Task: estimate the r2SCAN+D3(BJ) result for InGaBi$_{2}$S$_{2}$ in Cm (sheared by +2.25% between the [001] and [010] axes).
Answer: E(ε) − E(0) 0.847 meV/atom and shear stress 0.422 GPa

Q: What does DD-r2SCANH give for BN in P-6m2?
A: The computed smallest valence-to-conduction band gap at the same k-point is 6.890 eV.
In experiments on BN (hexagonal (layered), P63/mmc), the smallest direct gap is 6.42 eV (film, 300 K, photocurrent excitation spectroscopy).

Q: What does DFT-HSE06 give for K$_{3}$Na$_{6}$As$_{2}$P in Immm (remark: without LO-TO splitting)?
A: The highest-frequency Γ mode without LO–TO splitting is 207 cm-1.

Task: estimate the r2SCAN+SOC result for Na$_{2}$HgGeSe$_{4}$ in I-42m.
Answer: computed smallest valence-to-conduction band gap at the same k-point 1.459 eV

Q: What does mBEEF give for HfZrSnSe6 in P312?
A: The hole eff. mass (directional harmonic avg.) is 0.590 m₀.

Q: What does DFT-PBEsol give for LaScO$_{3}$ in P2$_{1}$/m?
A: The static refractive index n(0) averaged over directions is 2.060.
In experiments on LaScO3 (Pnma), the refractive index is 2.15 (film, ellipsometry at 400 nm).

Task: estimate the DFT-r2SCAN result for CaRu2P2 in Fmmm.
Answer: cell volume per atom 16.1 A^3/atom

Q: What does MACE-MPA-0 (machine-learned potential) give for NbMo$_{4}$Pt$_{2}$Cu in P-4m2?
A: The elastic stiffness c44 is 31.95 GPa, the ν$_{H}$ is 0.395, the speed of sound (longitudinal, polycrystalline) is 4.889 km/s, the transverse wave speed c$_{T}$ in a polycrystalline solid is 2.039 km/s and the Debye temperature from elastic wave velocities is 274.2 K.

Task: estimate the PET-OMAD-S (machine-learned potential) result for ZnY$_{2}$ScN in P4/mmm.
Answer: elastic stiffness c44 65.10 GPa, ν$_{H}$ 0.214, speed of sound (longitudinal, polycrystalline) 5.856 km/s, transverse wave speed c$_{T}$ in a polycrystalline solid 3.534 km/s and Debye temperature from elastic wave velocities 433.1 K

Task: estimate the DFT-PBEsol result for Sc$_{3}$Pd$_{2}$Al$_{3}$Si in P-62m.
Answer: frequency of the lowest Γ-point optical mode (negative values denote imaginary frequencies) 108.9 cm-1

Q: What does DFT-r2SCAN give for cubic Cs2AgGaF6 (cesium silver gallium fluoride) in Fm-3m, #225?
A: The average high-frequency dielectric constant is 2.516, the static refractive index n(0) averaged over directions is 1.586 and the birefringence (n$_{e}$ − n$_{o}$) is 0.000.

Q: What does DFT-PBEsol give for CaIn$_{4}$Zn$_{2}$ in I4/mmm?
A: The DOS within ~0.2 eV of E$_{F}$ is 0.309 states/eV per atom.

Q: What does DFT-PBEsol give for GaAl4N5 in I4/m (at 4 GPa)?
A: The frequency of the lowest Γ-point optical mode (negative values denote imaginary frequencies) is 243.1 cm-1, the mean phonon thermal conductivity κ$_{ph}$ at a temperature of 300 K is 32.59 W m⁻¹ K⁻¹, the κ$_{L}$ perpendicular to c at 300 K is 32.77 W m⁻¹ K⁻¹, the lattice thermal conductivity κ$_{L}$ along c at 300 K is 32.24 W m⁻¹ K⁻¹ and the average lattice thermal conductivity of the isotopically pure crystal at 300 K is 32.84 W m⁻¹ K⁻¹.

Task: estimate the TASK result for TiSeTe in F-43m.
Answer: DOS within ~0.4 eV of E$_{F}$ 0.355 states/eV per atom

Task: estimate the MACE-MPA-0 (machine-learned potential) result for MgZrAu2Si2 in P-6m2.
Answer: elastic stiffness c44 57.99 GPa, ν$_{H}$ 0.298, speed of sound (longitudinal, polycrystalline) 4.443 km/s, transverse wave speed c$_{T}$ in a polycrystalline solid 2.382 km/s and Debye temperature from elastic wave velocities 304.5 K

Q: What does DFT-r2SCAN give for L11 CuNi (remark: doubtful)?
A: The magnetic moment is 0.13 μB per atom.